Computed values

PBE run on NiPt2CoSi4 in Pm, (001) plane strained biaxially by +1% finished: lattice constant a = 5.427 Å, lattice parameter b = 3.462 Å, lattice parameter c = 5.855 Å, D_calc = 9.361 g/cm3, average nearest-neighbor distance = 2.331 Å, smallest first-neighbour distance of cobalt = 2.290 Å
PBEsol run on MoW6N7 in P-6m2, (11-20) plane strained biaxially by +1% finished: lattice constant a = 2.859 Å, lattice parameter c = 20.29 Å, D_calc = 15.12 g/cm3, average nearest-neighbor distance = 2.176 Å, smallest first-neighbour distance of nitrogen = 2.142 Å, distance from N to its farthest first-shell neighbor = 2.241 Å
PBEsol run on In3Ni2 in P-3m1, at 8 GPa finished: lattice constant a = 4.258 Å, lattice parameter c = 5.190 Å, D_calc = 9.412 g/cm3, average nearest-neighbor distance = 2.572 Å, smallest first-neighbour distance of nickel = 2.567 Å, distance from Ni to its farthest first-shell neighbor = 2.868 Å [lab value: In3Ni2 (P-3m1) at ambient pressure: a = 4.387, c = 5.295 Å (diffraction)]
PBEsol run on ordered Sn0.25Si0.75 in R3m, (0001) plane strained biaxially by +0.75% finished: lattice constant a = 4.065 Å, lattice parameter c = 39.56 Å, D_calc = 3.572 g/cm3, average nearest-neighbor distance = 2.432 Å, smallest first-neighbour distance of tin = 2.535 Å, distance from Sn to its farthest first-shell neighbor = 2.598 Å
PBEsol run on V2S5 in P2/m, at 3 GPa finished: lattice constant a = 4.508 Å, lattice parameter b = 4.622 Å, lattice parameter c = 7.075 Å, D_calc = 3.125 g/cm3, average nearest-neighbor distance = 2.155 Å, average distance from the V site to its 6 nearest neighbors = 2.294 Å [lab value: V2S5 (phase not stated) at ambient pressure: density = 3 g/cm³ (specific gravity)]
PBEsol run on simple cubic Bi finished: lattice constant a = 3.224 Å, D_calc = 10.35 g/cm3, average nearest-neighbor distance = 3.224 Å [lab value: Bi (A7, R-3m): density = 9.8 g/cm³ (293 K)]
PBEsol run on TiSrN2 in P4/nmm, at 15 GPa finished: lattice constant a = 3.759 Å, lattice parameter c = 7.335 Å, D_calc = 5.240 g/cm3, average nearest-neighbor distance = 2.004 Å, smallest first-neighbour distance of nitrogen = 1.795 Å, distance from N to its farthest first-shell neighbor = 1.986 Å [lab value: TiSrN2 (P4/nmm) at ambient pressure: a = 3.882, c = 7.701 Å (powder, diffraction)]
PBE run on ordered Sc0.8Al0.2N in C2/m, (010) plane strained biaxially by +1.5% finished: lattice constant a = 10.56 Å, lattice parameter b = 3.119 Å, lattice parameter c = 7.808 Å, D_calc = 4.094 g/cm3, average nearest-neighbor distance = 2.202 Å, smallest first-neighbour distance of aluminum = 2.153 Å
PBE run on Ca2OsLiO6 in Fm-3m, at 12 GPa finished: lattice constant a = 7.481 Å, D_calc = 5.921 g/cm3, average nearest-neighbor distance = 2.019 Å, smallest first-neighbour distance of calcium = 2.645 Å, distance from Ca to its farthest first-shell neighbor = 2.645 Å, volume change = -8.922 %
PBE run on InGaSe3, sheet finished: lattice constant a = 3.986 Å, average nearest-neighbor distance = 2.523 Å, distance between the outermost atomic planes = 6.531 Å
PBE run on ferroelectric orthorhombic ZrO2, +0.8% uniaxial strain parallel to [001] finished: lattice constant a = 5.317 Å, lattice parameter b = 5.090 Å, lattice parameter c = 5.171 Å, D_calc = 5.848 g/cm3, average nearest-neighbor distance = 2.078 Å, smallest first-neighbour distance of zirconium = 2.046 Å [lab value: ZrO2 (Pca21): a = 5.26, b = 5.068, c = 5.077 Å (diffraction, on the paper's own axes); unstrained ZrO2 (phase not stated): density = 5.89 g/cm³]
PBEsol run on MgZn3O4 in Amm2, -1% uniaxial strain along [100] finished: lattice constant a = 3.231 Å, lattice parameter b = 7.835 Å, lattice parameter c = 7.826 Å, D_calc = 4.769 g/cm3, average nearest-neighbor distance = 1.942 Å, smallest first-neighbour distance of zinc = 1.938 Å
PBE run on Ga2InP3 in Cmc2_1, -1% uniaxial strain parallel to [100] finished: lattice constant a = 3.938 Å, lattice parameter b = 20.82 Å, lattice parameter c = 6.572 Å, D_calc = 4.280 g/cm3, average nearest-neighbor distance = 2.409 Å, smallest first-neighbour distance of gallium = 2.376 Å
PBE run on Co3Ag in I4/mmm, spins ferromagnetic finished: lattice constant a = 3.699 Å, lattice parameter c = 7.371 Å, D_calc = 9.376 g/cm3, average nearest-neighbor distance = 2.611 Å
PBE run on BiSbTe3, free-standing 2D crystal finished: lattice constant a = 4.374 Å, average nearest-neighbor distance = 3.081 Å, distance between the outermost atomic planes = 7.487 Å
rev-vdW-DF2 run on ReSnS4 in P-6m2 finished: lattice constant a = 3.431 Å, lattice parameter c = 11.84 Å, D_calc = 5.958 g/cm3, average nearest-neighbor distance = 2.506 Å
PBEsol run on orthorhombic PbCsBr3, (001) plane strained biaxially by +1.2% finished: lattice constant a = 9.793 Å, lattice parameter b = 4.597 Å, lattice parameter c = 16.48 Å, D_calc = 5.191 g/cm3, average nearest-neighbor distance = 3.092 Å, smallest first-neighbour distance of bromine = 2.855 Å [lab value: PbCsBr3 (perovskite, Pnma): a = 5.874 Å (on the paper's own axes); unstrained PbCsBr3 (orthorhombic, Pnma): density = 4.87 g/cm³ (300 K)]
PBE run on ordered PbZr0.5Hf0.5O3 in P4/mmm finished: lattice constant a = 4.174 Å, lattice parameter c = 8.351 Å, D_calc = 8.903 g/cm3, average nearest-neighbor distance = 2.257 Å, d_min(Pb–any atom) = 2.949 Å
rVV10 run on AlBN2 in P-6m2 finished: lattice constant a = 2.882 Å, lattice parameter c = 6.518 Å, D_calc = 2.331 g/cm3, average nearest-neighbor distance = 1.664 Å
PBE run on ordered In0.5Ga0.5Sb0.5As0.5 in R3m finished: lattice constant a = 4.385 Å, lattice parameter c = 21.67 Å, D_calc = 5.264 g/cm3, average nearest-neighbor distance = 2.654 Å
PBEsol run on ordered PbZr0.5Ti0.5O3 in I4mm, (001) plane strained biaxially by -1% finished: lattice constant a = 5.604 Å, lattice parameter c = 8.449 Å, D_calc = 8.128 g/cm3, average nearest-neighbor distance = 2.034 Å, smallest first-neighbour distance of zirconium = 1.926 Å, distance from Zr to its farthest first-shell neighbor = 2.429 Å
r2SCAN run on ordered Ta0.25Nb0.75P in C2, +2.25% uniaxial strain parallel to [100] finished: lattice constant a = 4.822 Å, lattice parameter b = 11.32 Å, lattice parameter c = 4.714 Å, D_calc = 7.533 g/cm3, average nearest-neighbor distance = 2.534 Å, smallest first-neighbour distance of niobium = 2.534 Å
PBEsol run on CuAu-I ordered Ga0.5In0.5As in P-4m2, (001) plane strained biaxially by +1% finished: lattice constant a = 4.190 Å, lattice parameter c = 5.843 Å, D_calc = 5.414 g/cm3, average nearest-neighbor distance = 2.523 Å, smallest first-neighbour distance of arsenic = 2.490 Å, distance from As to its farthest first-shell neighbor = 2.621 Å
PBEsol run on GeSi2C2Sn in Cm, -2% uniaxial strain along [001] finished: lattice constant a = 11.42 Å, lattice parameter b = 3.469 Å, lattice parameter c = 4.962 Å, D_calc = 5.023 g/cm3, average nearest-neighbor distance = 2.015 Å, smallest first-neighbour distance of silicon = 1.885 Å